Simulation summary

Al3Ga3Os6Ru3GeSi8 (space group P-1, triclinic) by PBEsol → calculated band gap E_g 0.32 eV
cubic tripotassium antimonide (space group Fm-3m, cubic) by r2SCANh → calculated band gap E_g 1.71 eV; vs experiment: band gap = 1.4 eV (cubic, p-type)
NbZnMgO2F3 (space group Pmn21, orthorhombic) by HSE06 → calculated band gap E_g 2.29 eV
TlSc3Te5 (space group C2/m) by HSE06 → calculated band gap E_g 1.13 eV
copper zinc hafnium telluride (Cu2ZnHfTe4) (space group P-42m, tetragonal) by HSE06 → calculated band gap E_g 2.25 eV
RhVO4 (space group P21) by r2SCANh → calculated band gap E_g 1.32 eV
In3As2P (space group I-4m2, tetragonal) by HSE06 → calculated band gap E_g 0.73 eV; vs experiment: In3As2P (alloy, F-43m): band gap = 0.7 eV (0 K, transmission edge and photoluminescence)
BeSiS3 (space group C222, orthorhombic) by HSE06 → calculated band gap E_g 3.24 eV
SnPt2Sb2Te (space group P21, monoclinic) by HSE06 → calculated band gap E_g 0.08 eV
SrSb2Te10 (space group C2221) by HSE06 → calculated band gap E_g 0.94 eV
Y2S3 (space group R-3c) by r2SCAN+rVV10 → calculated band gap E_g 2.82 eV; vs experiment: Y2S3 (monoclinic, P21/m): band gap = 2.58 eV
Ti2BiNaO2F8 (space group P1, triclinic) by r2SCANh → calculated band gap E_g 4.82 eV
gadolinium gold oxide (GdAu3O6) (space group R-3, rhombohedral) by HSE06 → calculated band gap E_g 2.82 eV
Sr3BaSi2O8 (space group P-1, triclinic) by HSE06 → calculated band gap E_g 6.39 eV
BeAlAsTe (space group Pmn21) by DD-r2SCANH with spin-orbit coupling → calculated band gap E_g 2.39 eV
TlVTeO6 (space group Ima2) by r2SCAN+U → calculated band gap E_g 2.36 eV
3R-WSe2 (space group R3m) by vdW-DF-cx → calculated band gap E_g 0.96 eV; vs experiment: WSe2 (layer-type, P63/mmc): band gap = 1.2 eV
lead bismuth titanium oxide (Pb2Bi2Ti4O13) (space group Imm2, orthorhombic) by r2SCANh → calculated band gap E_g 1.71 eV
intermetallic LuYCo4 (space group Immm, orthorhombic), spin-unpolarized by r2SCAN → calculated band gap E_g 0.00 eV
CsSiCl3 (space group R3m) by HSE06 → calculated band gap E_g 3.23 eV
Mo2NbHg2KTe2Se4 (space group Cmcm, orthorhombic) by HSE06 → calculated band gap E_g 0.99 eV
thallium indium tin telluride (Tl2In10Sn3Te19) (space group C2, monoclinic) by HSE06 → calculated band gap E_g 1.49 eV
Sr2Pr3Nb3O14 (space group C2) by r2SCAN (remark: 4f levels left out) → calculated band gap E_g 3.50 eV
Be5Ge2Si3N10 (space group P-4m2, tetragonal) by HSE06 → calculated band gap E_g 4.61 eV